DFT results

* Ba1 Ga6 Sr5 (Cm): DFT-PBEsol volume 34 Å³ per atom
* Re3 Ta1 (P2/m): DFT-PBEsol volume 15 Å³ per atom
* In1 S4 Sb1 (P2/m), under uniaxial strain of -0.5% in the [010] direction: HSE06+D3 volume 23 Å³ per atom
* Cd3 S2 Te4 Zn3 (Cm): DFT (r2SCAN) volume 28 Å³ per atom
* In2Ga4NP4As (P1): MACE-MPA-0+D3(BJ) (machine-learned potential) volume 20 Å³ per atom
* Au1 Cu1 Lu10 (I4/mmm): DFT-PBEsol volume 25 Å³ per atom
* La1 N2 Sc1 (P3m1): r2SCAN+SOC volume 15 Å³ per atom
* strontium stannate (SrSnO$_3$) (Imma): rigid-ion Morse (force field) volume 13 Å³ per atom [experiment: SrSnO3 (Pnma): volume = 13.07 Å³/atom (diffraction)]
* O6 Os2 Sr1 (P$\bar{3}$1m): SevenNet-l3i5 (machine-learned potential) volume 14 Å³ per atom
* Hf2 N6 Ti3 Zr1 (C2/m): r2SCAN+SOC volume 11 Å³ per atom
* In8 Pb1 Sn1 (C2/m), ε$_{biax}$ = -2.4% in the (010) plane: hybrid DFT (HSE06) volume 27 Å³ per atom
* Cu1 Hg1 Na1 Se4 Sn1 (I$\bar{4}$), ε$_{biax}$ = +1.2% in the (110) plane: r2SCAN+rVV10 volume 27 Å³ per atom